Simulation summary

compound, symmetry, case, functional, volume [Å³/atom], measured
NbPd2Al, P4/mmm, -, LDA, 14.5, -
Nb2Co, I4/mcm, -3% biaxial strain in the (110) plane, PBEsol, 14.7, -
TaNb3Ni2, Fmm2, -, SevenNet-l3i5 (machine-learned potential), 15.8, -
MnCu4In, F-43m, -, LDA, 12.8, -
Hf4InGaO2, P-6m2, -, LDA, 15.2, -
NaAgF2, P21/m, [100] axis strained uniaxially by +2%, LDA, 12.5, -
beta-GaS, P63/mmc, [11-20] axis strained uniaxially by +1%, HSE06+D3, 22.1, unstrained GaS (P63/mmc): volume = 21.57 Å³/atom (diffraction)
Ca4MgAg, P4/mmm, -, LDA, 29.5, -
YRuZn2, I4/mmm, -, rev-vdW-DF2, 16.8, -
SrCa2SSe2, Immm, -, vdW-DF-cx, 26.2, -
2-MnP4, -, -, HSE06, 14.3, volume = 14.61 Å³/atom (diffraction)
RbPbI3, Pnma, -, MACE-MPA-0 (machine-learned potential), 46.5, -